When C11b NbSi2 in I4/mmm (+2.25% shear strain between [100] and [001]) is calculated with LDA, the theoretical VBM–CBM gap is 0.00 eV. When unstrained NbSi2 (P6222) is measured, the band gap is 0 eV (a metal, no gap). We ran r2SCAN on tetragonal AlMo$_{2}$Ti$_{3}$ in P4/mmm (under 8 GPa) and found that its mean atomic volume is 15.3 Å³/atom. We ran OFR2 on trigonal Mo$_{2}$ZrSe$_{8}$ in P-3m1 (remark: doubtful: it includes the strain energy of another functional's geometry) and found that its formation energy is -0.33 eV per atom. When SrPd2Si2 in P4/nmm (+2.25% shear strain between [001] and [110]) is calculated with r2SCAN, the mean nearest-neighbour (NN) spacing is 2.623 Å, the minimum distance from Sr to its nearest neighbors is 3.250 Å and the longest Sr bond length in the first coordination shell is 3.792 Å.